CuK2Br4 (P4/mmm) by DFT-PBEsol -> mass per unit volume 3.348 g/cm^3, mean nearest-neighbour (NN) spacing 2.680 Å, lattice constant c 4.288 Å, average Cu-site bond length (4 nearest neighbors) 2.408 Å
half-Heusler AlLiSi by AM05 -> volume per atom 17.3 Å^3/atom; vs measured: volume = 17.38 Å³/atom (diffraction)